DFT results

We ran HSE06 on Cu2ZnSnSe4 (space group P-42m) (remark: doubtful) and found that its calculated band gap is 0.45 eV. In the lab, Cu2ZnSnSe4 (I-4) shows a band gap of 1.0 eV (direct).
When ordered LiAlSe₀.₅S₁.₅ (space group C2) is calculated with HSE06, the calculated band gap is 4.38 eV.
We ran HSE06 on SrAs2Se4 (space group P1) and found that its calculated band gap is 1.60 eV.
We ran vdW-DF-cx on Rh₃Zn₂Sb (space group P3̄m1) and found that its calculated band gap is 0.00 eV.
We ran r2SCAN on Mg₄Se₃O₅ (space group R3) and found that its calculated band gap is 1.82 eV.
We ran PBE0 on CuAu-ordered Ga₀.₅Al₀.₅N (space group P4̄m2) (external pressure of 10 GPa) and found that its calculated band gap is 5.28 eV.
When NbRuCu₄ (space group F4̄3m) is calculated with M06-SX, the calculated band gap is 0.00 eV.
We ran AM05 on V₂Ir₃ (space group I4/mmm) and found that its calculated band gap is 0.00 eV.
We ran HISS on zinc aluminum selenide (space group P4̄2m) ([110] axis strained uniaxially by -0.75%) and found that its calculated band gap is 3.57 eV. As measured, unstrained ZnAl2Se4 (I-4) has a band gap of 3.52 eV (13 K, optical energy gap).
We ran HSE06 on ordered BeSn₀.₅Si₀.₅P₂ (space group I4̄) and found that its calculated band gap is 1.63 eV.
When tellurium disulfide (space group R3̄m) ([112̄0] axis strained uniaxially by +2.4%) is calculated with rev-vdW-DF2 (remark: doubtful: the gap is so narrow that the bands may be crossed or inverted), the calculated band gap is 0.07 eV.
When Cs₄BeAs₂ (space group R3̄m) is calculated with HSE06, the calculated band gap is 1.47 eV.
When AgPbBr₃ (space group P1) is calculated with HSE06, the calculated band gap is 3.35 eV.
When Sc₂Pd₂CuAu (space group Amm2) (in the unit cell of Sc₂Pd₂AgAu) is calculated with r2SCAN+SOC, the calculated band gap is 0.00 eV.
We ran optB86b-vdW on AuSeCl (space group P1̄) and found that its calculated band gap is 0.51 eV.
We ran LDA on CuSiS₃ (space group C2/m) and found that its calculated band gap is 0.00 eV.
We ran HSE06 on rubidium tantalate (space group Cmmm) and found that its calculated band gap is 3.50 eV.
We ran HISS on In₄AlN₂As₃ (space group R3m) and found that its calculated band gap is 0.00 eV.
We ran HSE06 on ScPdGa (space group Cmcm) and found that its calculated band gap is 0.00 eV.
When B₅N₄As (space group I4̄) is calculated with LDA, the calculated band gap is 3.02 eV.
We ran r2SCAN on InAlO₃ (space group R3̄) and found that its calculated band gap is 3.32 eV.
When BaSr2CoSi2O8 (space group P-3m1) is calculated with HSE06, the calculated band gap is 4.30 eV.
When RbLi₂Bi (space group R3m) (in the unit cell of RbLi₂Sb) is calculated with HSE06 (remark: doubtful), the calculated band gap is 0.43 eV.
When GaAl2As3 (space group I-4m2) is calculated with evGW0@r2SCAN, the calculated band gap is 1.67 eV.
When ordered Mg₀.₇₅Cd₀.₂₅O (space group P6̄m2) (in the unit cell of Mg₃ZnO₄) is calculated with revTPSS, the calculated band gap is 1.64 eV.
When Ga₆PAs₅ (space group P4̄m2) (in the unit cell of Al₆PAs₅) is calculated with LDA, the calculated band gap is 0.43 eV.
We ran r2SCAN+D3(BJ) on SiSSe (space group P2₁/c) and found that its calculated band gap is 3.12 eV.
We ran optB86b-vdW on ZrTiMoN₃ (space group P312) and found that its calculated band gap is 0.00 eV.
When Zr2SbS (space group R3m) (on the lattice of Ti2SbS) is calculated with HSE12s+SOC, the calculated band gap is 0.00 eV.
When LiAuC₂ (space group P6̄m2) is calculated with HSE06, the calculated band gap is 2.02 eV.
We ran r2SCAN on LaCuS₂ (space group R3̄m) and found that its calculated band gap is 2.47 eV.
We ran WC on ordered K₀.₅Na₀.₅LiSe (space group P4mm) (in the unit cell of KNaLi₂S₂) and found that its calculated band gap is 2.57 eV.